NaCl-type gallium nitride
functional: WC
atomic volume: 9.5 A^3/atom
experimental value: GaN (P63mc): volume 11.52 Å³/atom (diffraction)

ordered Zr₀.₅Ti₀.₅H₂ (C2/m, no. 12), (001) plane strained biaxially by -3%
functional: TPSS
N(E_F): 0.301 states/eV per atom

ordered PbHf₀.₅Ti₀.₅O₃ (P4mm, no. 99)
functional: SevenNet-l3i5 (machine-learned potential)
lowest optical-branch frequency at the BZ center (negative for an imaginary mode): -65.19 cm⁻¹

In₂GaN₂As (P3m1, no. 156), -1% uniaxial strain parallel to [0001]
functional: PET-OMAD-S (machine-learned potential)
elastic strain energy: 0.695 meV per atom
uniaxial tensile stress (negative in compression): -1.286 GPa